Simulation summary

Cs3Au3SbAs (R3m, no. 160)
functional: HSE
computed band gap: 1.83 eV

CsKCd2F6 (Pmc21)
functional: HSE
computed band gap: 5.38 eV

half-Heusler LiZnN
functional: r2SCAN+rVV10
computed band gap: 1.06 eV
observed: band gap = 1.91 eV (at an unstated temperature)

Ca3PtI4 (P-3m1, no. 164)
functional: HSE
computed band gap: 1.98 eV